Formula, Space group, System, Functional, Remark, Result, lab value
L12 Au3Ag, Pm-3m, -, WC, -, computed electronic band gap 0.0 eV, -
Sn3GeSi2N8, Pm, -, HSE06@PBE, -, computed electronic band gap 2.5 eV, -
GaAl3O6, R-3, ordered R-3 structure with 50% unlike-atom pairs, HSE06@PBE, -, computed electronic band gap 6.7 eV, "GaAl3O6 (alloy, R-3c): band gap = 7.88 eV (film, XPS energy-loss onset)"
ZrGe3O8, Cmmm, -, r2SCAN+rVV10, -, arithmetic mean of the Voigt and Reuss shear moduli 126.2 GPa; VRH-averaged elastic modulus E 322.5 GPa; Voigt-Reuss-Hill Poisson ratio ν_VRH 0.278; vL (polycrystal) 8.287 km s⁻¹; polycrystalline transverse sound velocity 4.599 km s⁻¹, -
Sc6GaN7, Immm, (001) in-plane biaxial strain of +1%, DFT (PBEsol), -, total energy per atom referenced to zero strain 3.088 meV/atom; half-trace of the in-plane stress tensor (compression negative) 4.675 GPa, -
Sr2HfPbO6, Amm2, -, DFT (r2SCAN), doubtful: it includes the strain energy of another functional's geometry, formation energy -2.8 eV/atom, -
cristobalite-type BPO4, I-4, +0.5% uniaxial strain along [100], PBE+D3(BJ), -, conduction-band effective mass 1.43 mₑ, -
Pt4InGa, P-6m2, -, MACE-MPA-0 (machine-learned potential), -, formation energy -0.4 eV/atom, -
B1 KF, -, -1% strain applied along the [001] axis, PBE+D3(BJ), -, total energy per atom referenced to zero strain 0.415 meV/atom; uniaxial tensile stress (negative in compression) -0.705 GPa, -
SiV2MoO10, -, "sheet, +3% uniaxial strain in its plane, at right angles to a shortest lattice vector, other dimensions held", DFT (PBEsol), -, computed electronic band gap 1.9 eV, -
Co5Ge2Si3, C2/m, (001) in-plane biaxial strain of -1.5%, MACE-MPA-0 (machine-learned potential), -, volume 11 A^3/atom, -
Si5GeN8, Pm, (001) in-plane biaxial strain of +1%, DFT (PBE), -, volume 11 A^3/atom, -